Simulation summary

compound & symmetry & system & theory & remark & result & experimental value \\
\hline
Cu2AgAsSeS3 & No. 8 & - & r2SCAN & doubtful: the gap is so narrow that the bands may be inverted & mh* (harmonic average over directions) 0.172 mₑ & - \\
tungsten diselenide & No. 187 & - & LDA & - & mh* (harmonic average over directions) 0.985 mₑ & WSe2 (2H (Bernal-stacked) bilayer, P63/mmc): hole mass = 0.38 m_e (few layers, 2 layers, scanning SET compressibility) \\
rubidium potassium cadmium oxide RbKCdO2 & No. 107 & +3% biaxial strain in the (001) plane, other dimensions held & revTPSS & doubtful & mh* (harmonic average over directions) 2.457 mₑ & - \\
C4H5ClN2O4 & No. 14 & at 3 GPa & HSE06+D3 & doubtful & mh* (harmonic average over directions) 5.532 mₑ & - \\
rubidium lanthanum sulfide RbLaS2 & No. 166 & - & MS2 & - & mh* (harmonic average over directions) 0.822 mₑ & - \\
RaCaScBiO6 & No. 216 & - & PBEsol & doubtful & mh* (harmonic average over directions) 1.184 mₑ & - \\
silver zinc gallium sulfide AgZnGaS3 & No. 8 & +1% biaxial strain in the (001) plane & PBEsol & doubtful & mh* (harmonic average over directions) 1.105 mₑ & - \\
beryllium copper iodide BeCu2I4 & No. 121 & - & r2SCAN & - & mh* (harmonic average over directions) 0.735 mₑ; G_VRH 14.64 GPa; Young's modulus E in the Hill approximation 37.24 GPa; elastic stiffness constant C11 38.89 GPa; elastic stiffness constant C12 16.16 GPa & - \\